LDA run on Sr2PtO4 (space group Cmmm) (remark: doubtful: it includes the strain energy of another functional's geometry) finished: E_form = -2.22 eV atom⁻¹
mBEEF run on YNb2Al4 (space group I4/mmm) finished: E_form = -0.47 eV atom⁻¹
PBEsol run on ZnIn2S2Se2 (space group P1), at 6 GPa finished: V/N = 22.0 Å³ per atom
HISS run on β-cobalt(II) pyroarsenate (space group C2/m), under an applied pressure of 5 GPa finished: largest on-site spin moment = 2.727 μB
rev-vdW-DF2 run on Ta2NbRu (space group P4/mmm), biaxial ε∥ = -2.25%, (100) plane finished: V/N = 16.2 Å³ per atom
PBEsol run on VPd (space group Pmma) finished: λ = 0.658, electron mean free path at room temperature = 2.941 nm
rVV10 run on ScBiS3 (space group R3c), under uniaxial strain of -0.8% in the [1-100] direction finished: calculated lowest direct band-gap energy E_dir = 1.594 eV
r2SCAN run on dimagnesium silicate (Mg2SiO4) (space group P-3m1), biaxial ε∥ = +0.5%, (0001) plane (remark: without LO-TO splitting) finished: highest Γ-point phonon frequency = 984 cm⁻¹; vs measured: unstrained Mg2SiO4 (Fd-3m): highest zone-centre phonon 834 cm⁻¹ (Raman)
MACE-MPA-0 (machine-learned potential) run on InSb2GaAlAs5 (space group Cm) finished: maximum phonon frequency at Γ (simulation cell) = 319.1 cm⁻¹
r2SCAN run on Ca2SiGeO6 (space group Fm-3m) finished: mean electronic dielectric constant ε∞ = 3.709, directionally averaged long-wavelength refractive index = 1.926, ne − no = 0.000
PBEsol run on MgCd2Zn5O8 (space group P3m1) finished: V/N = 12.8 Å³ per atom
PBEsol run on Ti2NbMo3N6 (space group R3) finished: C33 = 816.3 GPa, C44 = 274.1 GPa, ν_VRH = 0.235, speed of sound (longitudinal, polycrystalline) = 8.960 km s⁻¹, transverse acoustic velocity vT in polycrystalline form = 5.273 km s⁻¹, Debye temperature (elastic) = 813.3 K
PBEsol run on KPtO6I (space group P312), biaxial ε∥ = +1.5%, (11-20) plane finished: total (electronic + ionic) dielectric constant = 7.5
MACE-MPA-0 (machine-learned potential) run on MgNb2S6 (space group C2/m) (remark: doubtful: it relaxed to a cell whose proportions differ from the given one's by over 8%) finished: G_VRH = 9.11 GPa, VRH-averaged elastic modulus E = 23.83 GPa, ν_VRH = 0.308, speed of sound (longitudinal, polycrystalline) = 3.388 km s⁻¹, transverse acoustic velocity vT in polycrystalline form = 1.786 km s⁻¹, Debye temperature (elastic) = 200.7 K
mBEEF run on Mg2Ta2Ti (space group I4/mmm) finished: V/N = 18.4 Å³ per atom
PBEsol run on InBNAs (space group R3m), [1-100]–[0001] shear strain: +3% finished: density of states within about 0.2 eV of the Fermi energy = 0.043 states/eV per atom, energy difference ΔE with respect to the unstrained lattice = 1.802 meV atom⁻¹, τ = 1.292 GPa
HSE12s run on CsCl-type RhMn, at the lattice parameters of RhGa finished: density of states within about 0.2 eV of the Fermi energy = 0.339 states/eV per atom, near-EF spin polarization = -17.42 %, largest on-site spin moment = 4.321 μB; vs measured: unstrained RhMn (tetragonal CuAu (L1_0) type, P4/mmm): ordered moment 2.3 μB (for Mn, 77 K, neutron diffraction)
PBEsol run on SrCa2LaRu (space group P4/mmm) finished: bulk modulus = 33 GPa
HISS run on La2CoNiO6 (space group R-3) finished: largest on-site spin moment = 1.696 μB
r2SCAN run on Ti3Mo2Si3C8 (space group P3m1) finished: E_form = -0.04 eV atom⁻¹
PBEsol+SOC run on NiVF6 (space group R-3) (remark: not the ground state) finished: net magnetization = 0.36 μB per atom
PBEsol run on K2SrNi2S4 (space group C2/m) finished: density of states within about 0.4 eV of the Fermi energy = 0.733 states/eV per atom, near-EF spin polarization = -16.58 %, largest on-site spin moment = 0.693 μB
LDA run on Mg5Y (space group Cmmm) finished: V/N = 23.0 Å³ per atom
HISS+SOC run on ordered Ge0.375Si0.625 (space group R3m) finished: calculated Eg = 1.27 eV
PBEsol run on 3C-aluminium nitride finished: mean electronic dielectric constant ε∞ = 4.646, directionally averaged long-wavelength refractive index = 2.155, ne − no = 0.000; vs measured: electronic permittivity 4.2 (zinc blende); AlN (wurtzite, P63mc): refractive index 2.15 (300 K, infrared)
EAM (force field) run on AgCo7 (space group P4/mmm) finished: V/N = 12.0 Å³ per atom
HSE06+D3 run on In2Ga2SSe3 (space group Cm) finished: V/N = 26.7 Å³ per atom
r2SCAN run on MgO (space group P3m1) (remark: without LO-TO splitting) finished: highest Γ-point phonon frequency = 685 cm⁻¹; vs measured: MgO (rocksalt, Fm-3m): highest zone-centre phonon 396 cm⁻¹ (single crystal, 300 K, infrared spectroscopic ellipsometry)
r²SCAN+rVV10 run on Ba2SrTl3S3Cl3 (space group Cm) finished: me* = 0.37 m0
PET-MAD-S 1.6 (machine-learned potential) run on RbKTl2Cl4 (space group P2/m) finished: bulk modulus = 19 GPa
r2SCAN run on ZnIn2TiO6 (space group R3), under uniaxial strain of -3% in the [0001] direction finished: calculated lowest direct band-gap energy E_dir = 3.151 eV
HSEsol run on La3PS2 (space group C2/m) finished: calculated Eg = 0.00 eV